Simulation summary

* pyrite PdSe2: MACE-MPA-0 (machine-learned potential) volume 20.4 Å³/atom [expt.: PdSe2 (Pbca): volume 21.20 Å³/atom (diffraction)]
* ZrSSe (No. 164): PBE+D3(BJ) volume 23.1 Å³/atom
* CaNiZnP2 (No. 119): DFT-PBEsol volume 15.5 Å³/atom
* Ba2Ca2TiRuO8 (Amm2): SevenNet-l3i5 (machine-learned potential) volume 14.4 Å³/atom
* CoNiGeSi (Pmm2): PET-OMat-S (machine-learned potential) (remark: doubtful: it relaxed to a cell whose proportions differ from the given one's by over 8%) volume 12.3 Å³/atom
* PtZnGa2Al2 (R3m): SevenNet-l3i5 (machine-learned potential) volume 18.1 Å³/atom
* Hf3Ge2SiN8 (No. 12): SevenNet-l3i5 (machine-learned potential) volume 11.6 Å³/atom
* YAl3F12 (No. 229): SevenNet-l3i5 (machine-learned potential) volume 14.3 Å³/atom
* antifluorite Na2Se (Fm-3m): PET-OMat-S (machine-learned potential) volume 26.8 Å³/atom [expt.: volume 26.31 Å³/atom (diffraction)]
* Sn2Pb3Si3 (Pm): DFT-PBE volume 32.4 Å³/atom
* AlGa3N4 (No. 215): GFN1-xTB (tight binding) volume 12.8 Å³/atom
* ZrTiSi2 (No. 31): DFT-PBE volume 16.4 Å³/atom
* Fe2P-type Pt2Ge (No. 189): PET-OMat-S (machine-learned potential) volume 15.9 Å³/atom
* NbW3Se8 (Pmm2): PBE+D3(BJ) volume 20.1 Å³/atom
* PdTe2 (No. 205): DFT-r2SCAN volume 24.7 Å³/atom [expt.: PdTe2 (P-3m1): volume 23.90 Å³/atom (113 K, diffraction)]
* Hf2TiC3 (No. 139): DFT-PBEsol volume 11.5 Å³/atom